Calculated properties

crystal  space group  system  method  remark  result  measured
AlPS3Se  P1  +0.8% (001) biaxial strain  PBEsol0  -  computed band gap E_g 3.75 eV  -
MgLaIrGe2  I-4m2  -  HSE06 hybrid DFT  -  minimum optical phonon frequency ω_min at the Γ point (imaginary modes negative) 90.87 1/cm  -
Ni2MnCu  C2/c  -  DFT (PBEsol)  not the ground state  computed band gap E_g 0.00 eV  -
Ag6AsPS8  Pm  -  DFT (PBEsol)  -  directional harmonic mean hole mass ⟨1/m_h*⟩⁻¹ 0.827 m0; G_Hill 15.17 GPa; modulus of elasticity (Hill average) 41.86 GPa; frequency of the highest optical mode at Γ in the computed cell 500.1 1/cm; enthalpy of mixing ΔH_mix from the Pmn21 end members Ag3PS4 and Ag3AsS4 1.125 meV atom⁻¹; Poisson's ratio from the Hill-averaged bulk and shear moduli 0.379  -
Ti5V3  P4/mmm  -  r2SCAN-L  -  average volume per atom 15.7 Å3/atom  -
ordered Mg0.25Hg0.75O  P-43m  -  DFT (PBEsol)  -  average volume per atom 15.9 Å3/atom  -
Ca4BiTe2Br  I4/mmm  P = 0.5 GPa  HSE06 hybrid DFT  -  average volume per atom 32.0 Å3/atom  -
Cd2ZnSeTe2  P3m1  -  EV93  doubtful  orientationally averaged electronic relative permittivity ε_r,∞ 7.313; n_avg (long-wavelength limit, mean over directions) 2.704  -
ordered BaMg1.5Zn0.5  R-3m  -  HSEsol  -  computed band gap E_g 0.00 eV  -
Pb3Si5Ge8  R3m  same cell size and shape as Sn3Si5Ge8  HSE06 hybrid DFT  -  N(E) within ~0.4 eV of E_F 0.090 states/eV per atom  -
CaAu2AlS4  I-42m  -  MS2  -  N(E) within ~0.2 eV of E_F 0.259 states/eV per atom  -
ordered Cs0.5Rb0.5AgS  P4mm  -  r2SCAN meta-GGA  -  enthalpy of formation -0.75 eV per atom  -
TiAgAu  I4mm  same cell size and shape as TiPtAu  rev-vdW-DF2  -  magnetic moment per atom 0.13 μB/atom  -
NaYSSe  R3m  -  MACE-MPA-0 (machine-learned potential)  -  average volume per atom 24.7 Å3/atom  -
NiCN2  R-3m  -1.5% (0001) biaxial strain  GAM  -  average volume per atom 10.2 Å3/atom  unstrained NiCN2 (P63/mmc): volume 9.98 Å³/atom (293 K, diffraction)
Ti2CuAg3  P-6m2  -1.5% biaxial strain in the (11-20) plane  TM  -  average volume per atom 15.5 Å3/atom  -